First-principles data

DFT-HSE06 run on Cs2ReFBr5 [I4mm], (1 0 0) surface, 3.7 Å thin film (remark: not the ground state) finished: VBM depth below vacuum = 6.36 eV
DFT-PBEsol run on B2CS [I-42d], (1 1 0) surface, 5.8 Å thin film finished: VBM depth below vacuum = 5.12 eV
HISS run on ordered In0.5Al0.5Sb0.5As0.5 [P3m1], (11-20) surface, 8.6 Å thin film finished: VBM depth below vacuum = 5.68 eV
HISS run on Ac2SnAt2, Ge substituting for Sn in a sheet, 1 in 7 finished: VBM depth below vacuum = 4.83 eV
rev-vdW-DF2 run on LiSnBr3 [R3c], (11-20) surface, 10.8 Å film finished: VBM depth below vacuum = 6.58 eV
DFT-PBEsol run on Si2CGe [C2], (1 0 0) surface, 17.2 Å thin film finished: VBM depth below vacuum = 4.98 eV
DFT-HSE06 run on MgZn2P2 [P-3m1], (11-20) surface, 5.9 Å thin film finished: VBM depth below vacuum = 5.31 eV
mTASK run on ceria (cerium dioxide) [Fm-3m], (1 1 0) surface, 9.5 Å thin film finished: VBM depth below vacuum = 4.62 eV; vs lab value: CeO2 (Fm-3m): ionisation energy 7.7 eV (film, (111) face, photoelectron spectroscopy)
DFT-r2SCAN run on BiNbO4 (bismuth niobate) [I41/a], (0 0 1) surface, 8.4 Å thin film finished: VBM depth below vacuum = 7.27 eV
r²SCAN+D3(BJ) run on ordered In0.2Al0.8P0.2Sb0.8 [I-4], (1 0 0) surface, 19.2 Å thin film finished: VBM depth below vacuum = 5.20 eV
DFT-HSE06 run on ordered Cd0.8Hg0.2O [C2/m], (1 0 0) surface, 4.8 Å thin film finished: VBM depth below vacuum = 5.20 eV
DFT-HSE06 run on Ga2Te5 (digallium pentatelluride) [I4/m], (1 0 1) surface, 10.3 Å thin film finished: VBM depth below vacuum = 5.62 eV